Calculated properties

cubic BaF8Sr3 (space group Pm-3m, no. 221) / LDA (remark: doubtful: it includes the strain energy of another functional's geometry) / energy of mixing from BaF2 and SrF2 in the Fm-3m structure: 12.80 meV/atom
VCo2Sn (space group Fm-3m) / PBEsol / largest spin moment on one atom: 1.055 μB
trigonal Mg3Se5TeZn3 (space group P31m, no. 157) / r²SCAN / lattice constant a: 7.202 Å / lattice constant c: 6.798 Å
trigonal GeSi3 (space group P3m1, no. 156), (11-20) slab, 3.9-Å-thick slab passivated with hydrogen / PBEsol (remark: doubtful: it includes the strain energy of another functional's geometry) / surface energy relative to the bulk and H2 molecules: 0.211 J/m²
orthorhombic GeO4Sn (space group Pnc2, no. 30), neutral point defect Va_O (next to 1 Ge and 2 Sn), periodic cell with 24 atoms / LDA / calculated widest gap near the Fermi level: 1.581 eV / calculated gap between filled and empty levels: 1.581 eV
Ni3Zn2Ga (space group P4/mmm), (110) surface, 7.9 Å film / r²SCAN (remark: doubtful: it includes the strain energy of another functional's geometry) / surface energy: 1.69 J/m2
monoclinic AgBr3Li2 (space group C2/m, no. 12), (010) slab, t_film = 18.0 Å / PBE0@PBE / calculated band gap: 4.56 eV
triclinic AsH2O10PZn4 (space group P1, no. 1) / r²SCAN / energy of mixing from HZn2PO5 and HZn2AsO5 in the P-1 structure: 2.228 meV/atom
hcp Ag, (0001) slab, t_film = 4.7 Å / LDA / density of states within about 0.2 eV of the Fermi level: 0.292 states/eV per atom
Ti8CN3 (space group C222) / AM05 (remark: doubtful: it includes the strain energy of another functional's geometry) / formation energy: -1.32 eV/atom
bcc In, (110) slab, t_film = 13.1 Å / PBEsol / work function: 3.95 eV; vs measured: In (tetragonal, I4/mmm): work function 4.12 eV
orthorhombic GeO8Sn3 (space group Immm, no. 71), point defect N_O (site 3 of 3), 1 of 16 replaced / r2SCAN+rVV10 / net spin moment of the cell: 1 μB / largest spin moment on one atom: 0.619 μB
η-AuSn4 (space group Ccce, no. 68), (001) slab, t_film = 12.9 Å / LDA (remark: doubtful: it includes the strain energy of another functional's geometry) / surface energy: 0.68 J/m2
rhombohedral AlGa5N6 (space group R3, no. 146), point defect P_N (site 2 of 4), 1 of 24 replaced / r²SCAN / lattice constant a: 5.543 Å / lattice constant c: 15.63 Å / mean distance from the doped site to its 4 nearest neighbours: 2.207 Å / change in volume per atom: 2.625 %
Co3NiSi8 (space group Cmmm), neutral Co vacancy (site 1 of 2), 24-atom cell / PBEsol / density of states within about 0.4 eV of the Fermi level: 0.270 states/eV per atom
MgSb2 (space group P21/m), (010) surface, 8.1 Å film / PBEsol / work function: 4.11 eV
orthorhombic Ga3P2Sb (space group Imm2, no. 44), (010) slab, t_film = 18.2 Å / RPBE / calculated band gap: 0.60 eV; vs measured: Ga3P2Sb (alloy, F-43m): band gap 1.65 eV (film)
monoclinic AlGaInO6Sc (space group Cm, no. 8) / SCAN / calculated band gap: 3.44 eV
Ga2In2SSe3, two-dimensional (2D) nanosheet / PET-OMAD-S (machine-learned potential) / energy of mixing from InGaS2 and InGaSe2 as such sheets: 9.518 meV/atom
monoclinic Bi2Sb4Se3Te6 (space group C2/m, no. 12), two-dimensional (2D) nanosheet, 1-layer-thick film / r2SCAN+D4 / ionization energy: 5.20 eV
briartite (Cu2FeGeS4), point defect Sb_Ge, 1 of 4 replaced / PBE (remark: not the ground state) / density of states within about 0.4 eV of the Fermi level: 0.376 states/eV per atom / spin polarisation near the Fermi level: -38.01 % / net spin moment of the cell: 15.35 μB / largest spin moment on one atom: 2.970 μB
rhombohedral Pb2SeTe (space group R-3m, no. 166), (11-20) slab, t_film = 4.4 Å / PBEsol / ionization energy: 4.76 eV
trigonal As2MnNb (space group P-3m1, no. 164), (11-20) slab, t_film = 6.8 Å / PBEsol / work function: 4.58 eV
monoclinic Al5BO (space group C2, no. 5) / SCAN (remark: doubtful: it includes the strain energy of another functional's geometry) / energy of mixing from B6O and Al6O in the R-3m structure: 115.0 meV/atom
monoclinic IrO8Rh3 (space group C2/m, no. 12), point defect Al_Rh (site 1 of 2), 1 of 6 replaced / PBE / lattice constant a: 9.039 Å / lattice constant b: 6.196 Å / lattice constant c: 4.522 Å / mean distance from the doped site to its 6 nearest neighbours: 1.929 Å / change in volume per atom: -1.599 %
As4S3Se3, neutral S vacancy (site 2 of 3) in a sheet, 30-atom cell / HSE06 / calculated widest gap near the Fermi level: 1.370 eV / calculated gap between filled and empty levels: 1.370 eV
rhombohedral CdPbSe2 (space group R-3m, no. 166) / PBEsol / lattice constant a: 4.156 Å / lattice constant c: 20.26 Å
orthorhombic MnMo (space group Cmmm, no. 65), (100) slab, t_film = 9.3 Å / PBE / work function: 3.83 eV
orthorhombic GePd, (010) slab, t_film = 7.1 Å / PBEsol / work function: 4.52 eV
A15 GaMo3 / LAK / density of states within about 0.4 eV of the Fermi level: 0.416 states/eV per atom
SnSi3 (space group P3m1) / MACE-MPA-0 (machine-learned potential) / bulk modulus: 70 GPa
orthorhombic MgSn (space group Pmmn, no. 59), (100) slab, t_film = 8.9 Å / LDA / work function: 4.08 eV